Calculated properties

| Formula | Space group | System | Theory | Computed energy gap [eV] | observed |
|---|---|---|---|---|---|
| ScInO$_{3}$ | R$\bar{3}$ | - | r2SCAN+rVV10 | 3.90 | - |
| orthorhombic osmium diboride(100) slab | Pmmn | 5.7 Å thick film | MS2 | 0.00 | bulk OsB2 (Pmmn): band gap 0 eV (a metal, no gap) |
| Al$_{3}$InP$_{2}$Sb$_{2}$ | Cm | - | PBE0 | 2.24 | - |
| zinc-blende aluminum arsenide(110) slab | F$\bar{4}$3m | 6.0 Å thick film | PBEsol | 0.23 | bulk AlAs (F-43m): band gap 2.16 eV (approximate) |
| orthorhombic tridymite (silica) | C222$_{1}$ | (110) face, 4.4 Å thick film | HSEsol | 7.28 | bulk SiO2 (amorphous): band gap 8.8 eV (photoconductivity threshold taken as the gap) |
| delafossite CuRhO$_{2}$ | R$\bar{3}$m | - | PBE+rVV10L | 0.66 | optical gap 1.9 eV (roughly, at an unstated temperature, by diffuse reflectance, on a powder) |
| Pt$_{3}$SSe$_{2}$Te$_{3}$ | P3m1 | 2D slab, 1L | PBE+D3(BJ) | 0.00 | - |
| Tl$_{2}$CdSnTe$_{4}$(100) slab | I$\bar{4}$2m | 13.0 Å thick film | PBE0@PBE | 1.97 | - |
| Al$_{3}$GaP$_{4}$ | P$\bar{4}$3m | - | PBE0@PBE | 2.93 | - |
| rutile (titanium dioxide) | - | (001) face, 7.4 Å thick film | HSE06 | 3.12 | bulk TiO2 (rutile, P42/mnm): band gap 3.03 eV (bulk) |
| zinc-blende silicon carbide(110) slab | - | slab thickness 12.3 Å, H-passivated | HSE06@PBE | 2.75 | bulk SiC (3C, F-43m): band gap 2.3 eV (indirect) |
| anti-ThCr2Si2-type Ce$_{2}$BiO$_{2}$(101) slab | - | 3.9 Å thick film | PBE | 0.00 | - |
| InAlPAs | R3m | - | PBE | 0.63 | - |
| monoclinic Cr$_{3}$Te$_{4}$(110) slab | - | 3.7 Å thick film | PBEsol | 0.00 | - |
| nantokite (copper(I) chloride) | - | (110) face, 7.5 Å thick film | HSE06 | 3.31 | bulk CuCl (F-43m): band gap 3.4 eV (0 K) |
| AlGa$_{3}$N$_{4}$ | P$\bar{4}$3m | - | HSE06@PBE | 3.40 | Al0.25Ga0.75N (alloy): optical gap 4.2 eV (film, nanostructure, 10 K, approximate absorption edge, waveguide layer in GaN quantum dot heterostructure, photoluminescence excitation) |
| NaAgO(110) slab | F$\bar{4}$3m | 8.1 Å thick film | HSEsol | 1.05 | - |
| tetragonal NaGaTe2 | #122 | - | PBEsol | 1.45 | - |
| HfZrN$_{2}$(110) slab | P4/mmm | 4.5 Å thick film | rVV10 | 0.00 | - |
| GaAl$_{3}$O$_{6}$(11$\bar{2}$0) slab | R$\bar{3}$ | 9.7 Å thick film | PBE0@PBE | 5.69 | GaAl3O6 (alloy, R-3c): band gap 7.88 eV (film, XPS energy-loss onset) |
| beta-silicon nitride | - | - | PBEsol | 4.01 | Si3N4 (amorphous): band gap 5.0 eV (stoichiometric) |
| TiGeO4 | Cmmm | - | HSE06 | 2.90 | - |
| alpha-tin monoxide | P4/nmm | 2D slab, 1L | PBEsol | 2.96 | SnO (P4/nmm): optical gap 4.2 eV (nanostructure, 1 layer, electron energy-loss onset) |
| IrGa$_{3}$(100) slab | P4$_{2}$/mnm | 9.7 Å thick film | PBEsol | 0.00 | - |
| InGaPAs(11$\bar{2}$0) slab | R3m | 8.1 Å thick film | WC | 1.21 | - |
| TiTaC$_{2}$(110) slab | P4/mmm | 6.6 Å thick film | PBEsol | 0.00 | - |
| Ga$_{5}$AlP$_{6}$(010) slab | Cm | 11.5 Å thick film | HSE06@PBE | 1.76 | - |
| InGaS$_{2}$ | - | 2D slab | PW91 | 2.29 | - |
| Ge4SnSiN8 | I-4 | - | HSE06@PBE | 2.74 | - |
| LaZn$_{2}$Pt$_{3}$ | Cmmm | - | PBEsol | 0.00 | - |
| zirconium nitride fluoride(110) slab | F$\bar{4}$3m | 5.5 Å thick film | HSE06 | 3.69 | - |
| Ba$_{2}$LaPO$_{6}$ | Fm$\bar{3}$m | - | RPBE | 4.27 | - |